According to DFT-PBEsol, YPdSi (P63/mmc) has a lowest Γ-point phonon frequency excluding acoustic modes (imaginary reported as negative) of 56.56 1/cm. According to DFT-PBEsol, InSbSTe<sub>2</sub> (Imm2) (on the lattice of BiSbSTe2) has a mean NN distance of 2.912 angstrom and a mean distance between the indium site and the 6 closest atoms of 3.061 angstrom. At the DFT-HSE06 level, MnNiGa (P6<sub>3</sub>/mmc) shows a calculated band gap of 0.00 eV. At the TASK level, GaS (R-3m) (+2% biaxial strain in the (10-10) plane) shows a calculated band gap of 2.75 eV. When GaS (3-layer polytype, R-3m) is measured, the band gap is 2.55 eV (film, room-temperature photoluminescence). According to DFT-r2SCAN, BaNiGe<sub>2</sub> (Cmcm) has a V/N of 21.8 Å³/atom. At the DFT-PBEsol level, Hf<sub>2</sub>Ir<sub>2</sub>Co<sub>2</sub>InSn (P-4m2) shows a reflectance at 589 nm of 49.05 %, a 589 nm refractive index of 4.052, an optical constant k at λ = 589 nm of 2.508, a 193 nm refractive index of 1.801 and an optical constant k at λ = 193 nm of 2.269. According to DFT-r2SCAN, Ba<sub>4</sub>SbTe<sub>2</sub>I (P2) has a formation energy from the elements of -1.92 eV per atom. At the PET-OMat-S (machine-learned potential) level, Cs<sub>2</sub>KGaF<sub>6</sub> (Fm-3m) shows an isotropic shear modulus μ (Hill approximation) of 16.39 GPa, a Hill-averaged Young's modulus of 41.96 GPa, an elastic stiffness c11 of 58.62 GPa, an elastic stiffness c12 of 18.43 GPa, an elastic stiffness c44 of 14.29 GPa and a Voigt-Reuss-Hill Poisson ratio ν<sub>VRH</sub> of 0.280.